Simulation summary

Q: What does PBEsol give for LaPrZn$_6$Si$_4$ (space group P6/mmm)?
A: The volume is 17.3 Å^3/atom.

Task: estimate the PET-OMAD-S+D3(BJ) (machine-learned potential) result for Li$_9$PN$_2$ (space group R$\bar{3}$m).
Answer: volume 12.7 Å^3/atom

Task: estimate the SevenNet-l3i5 (machine-learned potential) result for ordered Hf$_{0.5}$Ti$_{0.5}$O$_2$ (space group C2/m).
Answer: volume 13.5 Å^3/atom

Task: estimate the PET-OMat-S (machine-learned potential) result for Fe$_6$Sn$_3$SiGe$_2$ (space group P3m1).
Answer: volume 16.0 Å^3/atom

Task: estimate the PET-OMat-S (machine-learned potential) result for ZrWN$_2$ (space group P$\bar{6}$).
Answer: volume 12.0 Å^3/atom

In experiments on MoSi2 (I4/mmm), the volume is 13.42 Å³/atom (diffraction).
Q: What does PET-OMat-S (machine-learned potential) give for alpha-MoSi$_2$ (space group I4/mmm)?
A: The volume is 13.6 Å^3/atom.

Q: What does r2SCAN+D3(BJ) give for ordered Sb$_2$S$_{0.5}$Se$_{1.5}$Te (space group Cm)?
A: The volume is 28.3 Å^3/atom.

Task: estimate the PBEsol result for InGaAs2 (space group Cm).
Answer: volume 25.4 Å^3/atom

Task: estimate the r2SCAN result for Cd6S5Te (space group P1).
Answer: volume 26.9 Å^3/atom

Task: estimate the AM05 result for LiMgOs2O6 (space group R32).
Answer: volume 10.1 Å^3/atom

Task: estimate the rev-vdW-DF2 result for Bi2Sb2S3TeSe2 (space group Pm).
Answer: volume 27.5 Å^3/atom

Q: What does Stillinger-Weber (force field) give for ordered ZnSe$_{0.2}$Te$_{0.8}$ (space group R3m)?
A: The volume is 27.2 Å^3/atom.

In experiments on Ti2N (P42/mnm), the volume is 12.37 Å³/atom (diffraction).
Task: estimate the PBE result for anti-rutile Ti$_2$N.
Answer: volume 12.4 Å^3/atom

When Bi2Te3 (R-3m) is measured, the volume is 33.95 Å³/atom (diffraction).
Q: What does PBEsol+D3 give for Bi2Te3 (space group R-3m)?
A: The volume is 33.2 Å^3/atom.

Task: estimate the PET-OMAD-S (machine-learned potential) result for ordered Zr$_{0.5}$Ti$_{0.5}$GeSi (space group C2).
Answer: volume 15.9 Å^3/atom

Task: estimate the PET-OMat-S (machine-learned potential) result for SrSnMoO$_6$ (space group P312).
Answer: volume 15.0 Å^3/atom

When Co2P (Pnma) is measured, the volume is 10.92 Å³/atom (diffraction).
Q: What does PET-OMat-S (machine-learned potential) give for Co2P (space group Pnma)?
A: The volume is 10.7 Å^3/atom.

Measurements on BNbO4 (I41/amd) find a volume of 8.81 Å³/atom (diffraction).
Q: What does PET-OMAD-S (machine-learned potential) give for BNbO$_4$ (space group I4$_1$/amd)?
A: The volume is 8.8 Å^3/atom.

Q: What does PET-MAD-S 1.6 (machine-learned potential) give for Al5PAs3Sb (space group R3m)?
A: The volume is 23.6 Å^3/atom.

Q: What does PBE give for GaAl3O6 (space group R3)?
A: The volume is 9.1 Å^3/atom.

Measurements on CoSn2 (I4/mcm) find a volume of 18.42 Å³/atom (diffraction).
Q: What does PBEsol give for CoSn$_2$ (space group I4/mcm)?
A: The volume is 17.7 Å^3/atom.

Q: What does PET-OMat-S (machine-learned potential) give for In$_8$Ga$_4$PNSb$_{10}$ (space group P3m1)?
A: The volume is 31.8 Å^3/atom.

Task: estimate the PET-MAD-S 1.6 (machine-learned potential) result for HfSn3S5Se2Te (space group P1).
Answer: volume 25.6 Å^3/atom

In experiments on CrP (Pnma), the volume is 12.47 Å³/atom (diffraction).
Q: What does PET-OMAD-S (machine-learned potential) give for MnP-type CrP (space group Pnma)?
A: The volume is 11.7 Å^3/atom.